Q: What does revTPSS give for ScInBiO$_2$ (I4mm) (-2.4% (001) biaxial strain)?
A: The theoretical band gap is 0.00 eV.

Q: What does r2SCAN-L give for Y6Mg2AlIn3 (I4mm) (remark: doubtful: it includes the strain energy of another functional's geometry)?
A: The formation energy is -0.40 eV per atom.

Q: What does PBEsol give for RbAu$_2$PS$_4$ (I222)?
A: The bulk modulus is 18 GPa.

Task: estimate the PBEsol result for NbTa$_3$CN$_3$ (P3m1).
Answer: elastic constant C33 835.3 GPa, elastic constant C44 205.0 GPa, Poisson's ratio (Hill average) 0.229, longitudinal speed of sound in a polycrystal 6.938 km/s, transverse speed of sound in a polycrystal 4.113 km/s and elastic Debye temperature 613.9 K

Task: estimate the HSE06 result for Y$_2$AuZn (P4/mmm).
Answer: bulk modulus 73 GPa

Q: What does AM05 give for TaWMo$_2$C$_4$ (P3m1)?
A: The density of states within about 0.2 eV of the Fermi level is 0.345 states/eV per atom.

Q: What does MACE-MPA-0+D3(BJ) (machine-learned potential) give for Hf$_2$Sn$_3$S$_{10}$ (P-3m1) ([11-20]–[0001] shear strain: +5.4%)?
A: The energy relative to the unstrained cell is 2.359 meV/atom and the shear stress is 0.634 GPa.

Task: estimate the SCAN0 result for chalcopyrite AgInS$_2$ (I-42d).
Answer: theoretical band gap 2.43 eV
As measured, AgInS2 (I-42d) has a band gap of 1.86 eV (300 K, polarized electroreflectance).